Formula & Symmetry & System & Method & Atomic volume [Å³/atom] & observed \\
\hline
ZnO & F-43m & -0.8% uniaxial strain along [110] & DFT-r2SCAN & 11.8 & unstrained ZnO (P63mc): volume = 11.90 Å³/atom (298 K, diffraction) \\
BaBiAsB2O7 & R3 & - & r2SCAN+D3(BJ)-ATM & 13.4 & - \\
trigonal BaZnO2 (barium zincate) & P3121 & - & rigid-ion Morse (force field) & 17.1 & volume = 17.00 Å³/atom (diffraction) \\
trigonal Hf2SSe2Te & P3m1 & - & SCAN+rVV10 & 25.8 & - \\
RbMg4P2As & P4/mmm & +1.2% uniaxial strain along [100] & DFT-r2SCAN & 25.3 & - \\
monoclinic IrRhPt4Al4 & C2/m & - & TM & 14.9 & - \\
rhombohedral LaNiCuGa & R3m & - & vdW-DF-cx & 18.4 & - \\
Hf3Zn & P4/mmm & - & DFT (LDA) & 18.9 & - \\
CdZn3Se3Te & Cm & - & PET-OMAD-S (machine-learned potential) & 25.1 & - \\
La2MgCd & P4/mmm & - & DFT-PBEsol & 29.3 & - \\
cubic HfPdNiAl & F-43m & - & SevenNet-l3i5 (machine-learned potential) & 15.4 & - \\
monoclinic MnHgSeTe & Cm & - & DFT-r2SCAN & 30.2 & - \\
orthorhombic GaScIn2N4 & Cmmm & - & PET-OMat-S (machine-learned potential) & 11.9 & - \\
Mo3Rh2Pt & P3m1 & - & mBEEF & 14.6 & - \\
tetragonal ZrAgGe2 & P4/nmm & - & MACE-MPA-0 (machine-learned potential) & 18.2 & - \\
rhombohedral Hg2Zn3S4Se & R3m & - & DFT-PBEsol & 22.1 & - \\
tetragonal CuZn2GaTe4 & I-42m & - & AM05 & 27.6 & - \\
tetragonal ZrAu2 & I4/mmm & - & PET-OMAD-S (machine-learned potential) & 18.2 & - \\
hexagonal Rb2NaP & P63/mmc & -0.75% biaxial strain in the (0001) plane & rSCAN & 33.6 & - \\
tetragonal VTa2NbC4 & P4/mmm & - & SevenNet-l3i5 (machine-learned potential) & 10.9 & - \\
orthorhombic NiAl3 (nickel trialuminide) & Pmmm & - & DFT (LDA) & 13.5 & - \\
tetragonal YCuInGa4 & P4/mmm & - & DFT-PBEsol & 18.5 & - \\
Hf2NbC3 & P-3m1 & +0.8% uniaxial strain along [0001] & DFT-r2SCAN & 12.1 & - \\
Mg2Zn3CdS2Se4 & P1 & -4.5% biaxial strain in the (100) plane & DFT-PBEsol & 22.0 & - \\
trigonal BaVZnF6 & P312 & - & MACE-MPA-0+D3(BJ) (machine-learned potential) & 16.2 & - \\
orthorhombic NbTiMo2 & Imm2 & - & DFT-r2SCAN & 16.3 & - \\
tetragonal ordered Hg0.2Zn0.8Te & I-4m2 & at 8 GPa & Stillinger-Weber (force field) & 26.2 & - \\
tetragonal ScAl4Sb5 & I-4 & - & DFT-r2SCAN & 30.8 & - \\
trigonal Hf2Zr2O & P-3m1 & - & SevenNet-l3i5 (machine-learned potential) & 17.9 & - \\
rhombohedral Bi3SbSe2Te4 & R3m & - & HSE06+D3(BJ) & 30.0 & - \\
rhombohedral ordered Ba0.5Ca0.5Se & R-3m & - & DFT-PBEsol & 30.0 & - \\
SrAg5 & F-43m & - & r2SCAN+SOC & 20.8 & SrAg5 (P6/mmm): volume = 21.47 Å³/atom (diffraction) \\